| crystal | symmetry | functional | volume [Å³/atom] | measured |
|---|---|---|---|---|
| Ba3Gd2O5Br2 | I4/mmm | r2SCAN meta-GGA | 21.8 | - |
| AgV3O8 | P2_1/m, monoclinic | r2SCAN meta-GGA | 12.4 | - |
| Ga3Al5 | Fmmm | r2SCAN meta-GGA | 16.4 | - |
| Sc5Ni4Cu | P4/mmm, tetragonal | r2SCAN meta-GGA | 15.8 | - |
| CuAlSe2 (copper aluminum selenide) | R3m, rhombohedral | r2SCAN meta-GGA | 21.8 | CuAlSe2 (I-42d): volume 21.54 Å³/atom (diffraction) |
| Ba3CePu2O9 | P-3m1, trigonal | r2SCAN+U | 17.3 | - |
| C6H10Cu4I4N8S2 | P-1, triclinic | r2SCAN+rVV10 | 14.3 | volume 14.90 Å³/atom (100 K, diffraction) |
| ZrIr | Cmcm, orthorhombic | r2SCAN meta-GGA | 18.2 | ZrIr (Pm-3m): volume 18.26 Å³/atom (diffraction) |
| La5Pb4 | Pnma, orthorhombic | r2SCAN meta-GGA | 34.8 | - |
| KTmCl4 | C2/c | r2SCAN+rVV10 | 31.5 | - |
| Li4AlCr3O8 | P-1, triclinic | r2SCAN+U | 8.6 | - |
| CrVO3 | P1, triclinic | r2SCAN+U | 9.9 | - |
| La5Pt2Ge5 | C2/m | r2SCAN meta-GGA | 25.4 | - |
| Y2SnAs | R-3m | r2SCAN+rVV10 | 26.8 | - |
| Ba5Ga5Pb | P-6m2, hexagonal | r2SCAN meta-GGA | 31.4 | - |
| Sr3Pd2Au9 | Immm, orthorhombic | r2SCAN meta-GGA | 21.7 | - |
| Tl6MoO12 | R-3, rhombohedral | r2SCAN meta-GGA | 13.6 | - |
| Li4U3NpS8 | R-3m, rhombohedral | r2SCAN meta-GGA | 21.3 | - |
| Fe3CoAs4 | Pm, monoclinic | r2SCAN meta-GGA | 13.9 | - |
| CaLaY14 | Amm2, orthorhombic | r2SCAN meta-GGA | 34.3 | - |
| Na2RaFeV2O8 | C2/m, monoclinic | r2SCAN+U | 14.1 | - |
| Co3O2F4 | C2/m, monoclinic | r2SCAN+U | 10.8 | - |
| Na2HoIO6 | P2_1/c, monoclinic | r2SCAN meta-GGA | 12.5 | - |
| Pa2TeO8 | C2/m, monoclinic | r2SCAN meta-GGA | 12.9 | - |
| Ti2Au8Zn | C2/m, monoclinic | r2SCAN meta-GGA | 17.1 | - |
| ScPt3Ga3 | R-3, rhombohedral | r2SCAN meta-GGA | 16.6 | - |
| Rb2PuO4 | I4/mmm, tetragonal | r2SCAN meta-GGA | 18.5 | - |
| NbPd2Au2 | C2/m | r2SCAN meta-GGA | 16.2 | - |
| Am3N2 | P-3m1, trigonal | r2SCAN+rVV10 | 19.4 | - |
| In5S8 | F-43m, cubic | r2SCAN meta-GGA | 23.9 | - |
| Mg8Pd2In3 | Cmmm, orthorhombic | r2SCAN meta-GGA | 22.0 | - |
| Rh3Ge2 | P-3m1, trigonal | r2SCAN meta-GGA | 15.0 | - |